Simulation summary

r²SCAN predicts that IrRb$_{2}$Cl$_{2}$Br$_{4}$ (space group I4/mmm, tetragonal) has a formation energy from the elements of -1.31 eV per atom.

MS-B86bl predicts that Ga4Bi3Sb (space group I4mm) has a formation energy from the elements of 0.05 eV per atom.

AM05 predicts that Sc$_{6}$Se$_{5}$ (space group C2/m, monoclinic) (remark: doubtful: it includes the strain energy of another functional's geometry) has a formation energy from the elements of -1.46 eV per atom.

PBEsol+D3(BJ) predicts that AlAuTe$_{2}$ (space group I$\bar{4}$2d, tetragonal) has a formation energy from the elements of -0.15 eV per atom.

PET-OMAD-S (machine-learned potential) gives rock-salt ScP (space group Fm-3m) a formation energy from the elements of -1.55 eV per atom. Measurements on it find a formation enthalpy of -343 kJ/mol (298 K, Knudsen effusion at 1767-2209 K).

DFT-LDA predicts that PbB$_{2}$O$_{4}$ (space group Cccm, orthorhombic) has a formation energy from the elements of -2.31 eV per atom. Experimentally, PbB2O4 (phase not stated) has a formation enthalpy of -372 kcal/mol (polycrystal, 298 K, solution calorimetry).

GGA-PBEsol predicts that CdK$_{2}$GeSe$_{4}$ (space group I$\bar{4}$, tetragonal) has a formation energy from the elements of -0.76 eV per atom.

N12 predicts that MoCoGe (space group Pnma) has a formation energy from the elements of -0.37 eV per atom.